{"formula": "monoclinic Ni4Zn3Si3", "sg": "#6", "xc": "PBEsol", "DOS within ~0.2 eV of E_F [states/eV per atom]": 0.264}
{"formula": "monoclinic SnSiS4", "sg": "#3", "xc": "PBE", "remark": "doubtful", "electron effective mass [m0]": 1.67}
{"formula": "As2FeGaO6", "sg": "R3", "xc": "revPBE", "highest spin magnetic moment among all atomic sites [μB]": 3.948}
{"formula": "monoclinic Zn3CdS2SeTe", "sg": "#8", "case": "+1% isotropic strain within the (001) plane", "xc": "r2SCAN", "longest Te bond length in the first coordination shell [Å]": 2.735, "ε_zz (z normal to the (001) plane) [%]": -0.865}
{"formula": "tetragonal Ba2Pd4PSi3", "sg": "#99", "xc": "PET-OMat-S (machine-learned potential)", "remark": "without LO-TO splitting", "top zone-centre optical mode [cm-1]": 343}
{"formula": "hexagonal GdAg3Si2", "sg": "#191", "xc": "MACE-MPA-0 (machine-learned potential)", "elastic modulus C44 [GPa]": 34.25}
{"formula": "cubic Sn3Si5", "sg": "#215", "case": "uniaxial strain ε = -1.2% along [111]", "xc": "MACE-MPA-0 (machine-learned potential)", "strain energy per atom [meV atom⁻¹]": 0.978, "applied uniaxial stress (σ > 0 for tension) [GPa]": -1.019}
{"formula": "orthorhombic ZrTaGe2", "sg": "#25", "xc": "PBEsol", "longest Ta bond length in the first coordination shell [Å]": 3.094}
{"formula": "orthorhombic In2TeS", "sg": "#69", "case": "+0.8% isotropic strain within the (001) plane", "xc": "r2SCAN", "lattice parameter a [Å]": 7.040, "b lattice parameter [Å]": 11.85, "lattice constant c [Å]": 11.70, "density [g/cm3]": 5.299, "mean NN distance [Å]": 2.838, "shortest Te–X distance (X in the first shell) [Å]": 2.825}
{"formula": "CoPt3Ni2Si3", "sg": "P3m1", "xc": "MACE-MPA-0 (machine-learned potential)", "volume [Å3/atom]": 14.7}
{"formula": "Ta3AlC2", "sg": "P63/mmc", "case": "-2.25% biaxial strain in the (0001) plane, other dimensions held", "xc": "PBE", "calculated energy band gap [eV]": 0.00}
{"formula": "tetragonal InSnTe2", "sg": "#123", "case": "+0.5% isotropic strain within the (001) plane", "xc": "MACE-MPA-0 (machine-learned potential)", "min. optical phonon freq. at Γ (imag. as negative) [cm-1]": 20.80}
{"formula": "tetragonal NiPt6Ga", "sg": "#123", "xc": "SevenNet-0 (machine-learned potential)", "bulk modulus [GPa]": 227}
{"formula": "anatase TiO2", "sg": "I41/amd", "case": "+1% uniaxial strain along [001]", "xc": "rigid-ion Morse (force field)", "min. optical phonon freq. at Γ (imag. as negative) [cm-1]": 255.1}
{"formula": "tetragonal BaSnO2", "sg": "#99", "case": "-0.75% isotropic strain within the (001) plane", "xc": "LDA", "remark": "doubtful: it relaxed to a cell whose proportions differ from the given one's by over 8%", "calculated minimum direct band gap [eV]": 1.308}
{"formula": "monoclinic Cd4Hg4S7Se", "sg": "#6", "case": "+0.5% isotropic strain within the (001) plane", "xc": "Stillinger-Weber (force field)", "volume [Å3/atom]": 25.5}
{"formula": "monoclinic AuTeI", "sg": "#14", "case": "+1.5% isotropic strain within the (010) plane", "xc": "SevenNet-l3i5+D3(BJ) (machine-learned potential)", "remark": "doubtful: it relaxed to a cell whose proportions differ from the given one's by over 8%", "volume [Å3/atom]": 30.3, "lab value": "unstrained AuTeI (P21/c): volume = 32.36 Å³/atom (diffraction)"}
{"formula": "trigonal WMoN2", "sg": "#156", "case": "uniaxial strain ε = +2.25% along [0001]", "xc": "PBEsol", "lattice parameter a [Å]": 2.879, "lattice constant c [Å]": 6.452, "density [g/cm3]": 11.04, "mean NN distance [Å]": 2.010, "shortest N–X distance (X in the first shell) [Å]": 1.998, "longest N bond length in the first coordination shell [Å]": 2.065}
{"formula": "AlB5P6", "sg": "Amm2", "xc": "GFN1-xTB (tight binding)", "volume [Å3/atom]": 18.2}
{"formula": "PbSnNF", "case": "two-dimensional crystal, in-plane strain: -1.2%, biaxial", "xc": "PBEsol", "remark": "doubtful: the gap is so narrow that the bands may be crossed or inverted", "calculated energy band gap [eV]": 0.09}
{"formula": "cubic Co3NiSi8", "sg": "#221", "xc": "PW91", "remark": "doubtful", "DOS within ~0.4 eV of E_F [states/eV per atom]": 0.301}
{"formula": "trigonal Tl4V2O7", "sg": "#164", "case": "uniaxial strain ε = -1% along [1-100]", "xc": "PBE", "average transverse strain [%]": 0.456}
{"formula": "triclinic In2GaAl3P2N4", "sg": "#1", "case": "+3.6% isotropic strain within the (001) plane", "xc": "PBE", "electron effective mass [m0]": 0.12}
{"formula": "ruarsite (RuAsS)", "xc": "PBEsol", "average distance from the Ru site to its 7 nearest neighbors [Å]": 2.447}